First-principles data

B-tantalum pentoxide, +1% (001) biaxial strain by evGW0@r2SCAN -> calculated lowest direct band-gap energy E$_{dir}$ 5.065 eV [experiment: unstrained Ta2O5 (Amm2): band gap 4.0 eV (powder, diffuse reflectance)]
C$_5$H$_4$Cl$_2$OS$_2$ [C2/c, No. 15] by HSE06+D3(BJ) -> calculated lowest direct band-gap energy E$_{dir}$ 4.133 eV, hole conductivity effective mass (directional harmonic mean) 1.579 m_0, G$_{Hill}$ 6.54 GPa, polycrystalline Young's modulus (Hill) 16.36 GPa, ν$_{VRH}$ 0.250
HfBaN$_2$ [P4/nmm, No. 129] by HSE06 hybrid DFT -> calculated lowest direct band-gap energy E$_{dir}$ 2.329 eV [experiment: smallest direct gap 2.18 eV (298 K, diffuse reflectance)]
beta-silver bismuth selenide by MN12-L -> calculated lowest direct band-gap energy E$_{dir}$ 1.280 eV
Al$_3$InNAs$_3$ [Pmm2, No. 25] by GW (G₀W₀@HSE06) -> calculated lowest direct band-gap energy E$_{dir}$ 1.294 eV
CaGe2O5 [P-1] by r2SCAN0 -> calculated lowest direct band-gap energy E$_{dir}$ 5.746 eV, median optical transition energy 13.37 eV
PbCd$_3$S$_2$Te$_2$ [R3m, No. 160], at the lattice parameters of Cd$_3$HgS$_2$Te$_2$ by DFT (PBEsol) -> calculated lowest direct band-gap energy E$_{dir}$ 0.750 eV
ordered Sn$_{0.25}$Ge$_{0.75}$O$_2$ [C2/m, No. 12] by GW (G₀W₀@PBE) -> calculated lowest direct band-gap energy E$_{dir}$ 3.175 eV
ordered Ta$_{1.5}$Nb$_{0.5}$O$_5$ [P1, No. 1], +3% [100] uniaxial strain, lateral dimensions fixed by mTASK -> calculated lowest direct band-gap energy E$_{dir}$ 4.138 eV
Bi$_2$Ba$_5$O$_2$ [P4/mmm, No. 123] by r2SCAN meta-GGA -> calculated lowest direct band-gap energy E$_{dir}$ 0.529 eV
molybdenum trioxide-II [P2$_1$/m, No. 11] by HSE06 hybrid DFT -> calculated lowest direct band-gap energy E$_{dir}$ 4.178 eV [experiment: MoO3 (orthorhombic alpha-MoO3, Pnma): smallest direct gap 3.2 eV (nanostructure, diffuse reflectance spectroscopy)]
BiAg$_2$LiCl$_6$ [R3, No. 146] by CAM-B3LYP -> calculated lowest direct band-gap energy E$_{dir}$ 7.337 eV
TaAgLi$_2$Se$_2$S$_2$ [Fmm2, No. 42] by r2SCAN meta-GGA -> calculated lowest direct band-gap energy E$_{dir}$ 2.175 eV
Bi$_4$Sb$_2$S$_9$ [Cm, No. 8] by r2SCAN+D3(BJ) -> calculated lowest direct band-gap energy E$_{dir}$ 0.801 eV
Cd4Mg3S2Se5 [R3m], +2.4% biaxial strain in the (11-20) plane by HSE06 hybrid DFT -> calculated lowest direct band-gap energy E$_{dir}$ 1.042 eV, E(ε) − E(0) 9.245 meV/atom, average in-plane normal stress (+ tensile, − compressive) 2.982 GPa
zinc indium selenide [R3m, No. 160] by revPBE0 -> calculated lowest direct band-gap energy E$_{dir}$ 1.444 eV [experiment: ZnIn2Se4 (alloy, I-42m): smallest direct gap 1.82 eV]
CH3F2NOS [P-1], +2% biaxial strain in the (100) plane by HSE06+D3 -> calculated lowest direct band-gap energy E$_{dir}$ 7.020 eV, E(ε) − E(0) 0.038 meV/atom, average in-plane normal stress (+ tensile, − compressive) 0.294 GPa
Mg$_2$SrSb$_2$O$_8$ [R$\bar{3}$, No. 148], +2.25% (0001) biaxial strain by HSE06 hybrid DFT -> calculated lowest direct band-gap energy E$_{dir}$ 3.699 eV, hole conductivity effective mass (directional harmonic mean) 2.905 m_0, E(ε) − E(0) 7.222 meV/atom, average in-plane normal stress (+ tensile, − compressive) 3.810 GPa
ZnPb$_3$SSe$_3$ [Amm2, No. 38], external pressure of 2 GPa by evGW0@r2SCAN -> calculated lowest direct band-gap energy E$_{dir}$ 0.686 eV
Ag2Se [Pn-3m] by SOGGA11 -> calculated lowest direct band-gap energy E$_{dir}$ 2.065 eV [experiment: Ag2Se (orthorhombic, P212121): band gap 0.15 eV]
GeBi$_2$Te$_4$ [R$\bar{3}$m, No. 166], +2% (10$\bar{1}$0) biaxial strain, out-of-plane dimension fixed by DSH -> calculated lowest direct band-gap energy E$_{dir}$ 1.050 eV [experiment: unstrained GeBi2Te4 (R-3m): band gap 0.2 eV]
ordered Mg$_{1.5}$Zn$_{0.5}$InPN$_4$ [P1, No. 1] by r2SCANh -> calculated lowest direct band-gap energy E$_{dir}$ 3.014 eV
PtZrS$_4$ [P2/m, No. 10], +1% [001] uniaxial strain, lateral dimensions fixed by evGW0@r2SCAN -> calculated lowest direct band-gap energy E$_{dir}$ 1.974 eV
scheelite-type zirconium silicate by WC -> calculated lowest direct band-gap energy E$_{dir}$ 4.215 eV